Computed values

| Compound | Space group | Case | Functional | Remark | Result | experimental value |
|---|---|---|---|---|---|---|
| Rh | Fm-3m | - | PBEsol | - | V/N 13.5 Å³/atom | volume 13.75 Å³/atom (diffraction) |
| KO3Br | R3m, rhombohedral | biaxial ε_∥ = -3%, (0001) plane | PBE | without LO-TO splitting | highest Γ-point phonon frequency 763 1/cm | - |
| PtNiGe2 | Pmn21, orthorhombic | -3% axial strain in the [010] direction | PBE+rVV10L | - | calculated band gap 0.00 eV | - |
| In8P3As5 | Pm, monoclinic | Pm-ordered, unlike-pair fraction 54% | r2SCAN | - | formation enthalpy -0.38 eV/atom | - |
| Mo2S3Se | Imm2 | - | PET-OMat-S+D3(BJ) (machine-learned potential) | - | V/N 18.0 Å³/atom | - |
| InGa3N3Sb | P3m1, trigonal | biaxial ε_∥ = -1.6%, (0001) plane | LDA | - | electronic DOS in a window of about ±0.2 eV centered on the Fermi energy 0.119 states/eV per atom; strain-induced change in total energy 8.255 meV per atom; mean in-plane stress (negative in compression) -5.649 GPa | - |
| TiSSe | P3m1, trigonal | at the lattice parameters of HfSSe | r2SCAN+D3(BJ) | - | bulk modulus B_0 17 GPa | - |
| chalcopyrite silver indium selenide | - | at 3 GPa | PBEsol | - | relative volume variation -4.759 % | - |